{"compound": "WP2", "space_group": "Cmc21", "system": "+1% biaxial strain in the (100) plane", "method": "r2SCAN", "lattice constant a [Å]": 3.163, "lattice constant b [Å]": 11.29, "lattice constant c [Å]": 5.041, "density [g/cm³]": 9.074, "mean distance to the nearest neighbour [Å]": 2.279, "shortest distance from P to its first shell of neighbours [Å]": 2.172, "experiment": "WP2 (beta, orthorhombic, Cmc21): a = 3.165, c = 4.973 Å (Cmc21 setting, on the paper's own axes); unstrained WP2 (MoP2 type, Cmc21): density = 9.17 g/cm³"}
{"compound": "Pb4CdS5", "space_group": "R-3m", "method": "HSE06", "lattice constant a [Å]": 4.146, "lattice constant c [Å]": 50.80, "density [g/cm³]": 7.256, "mean distance to the nearest neighbour [Å]": 2.914}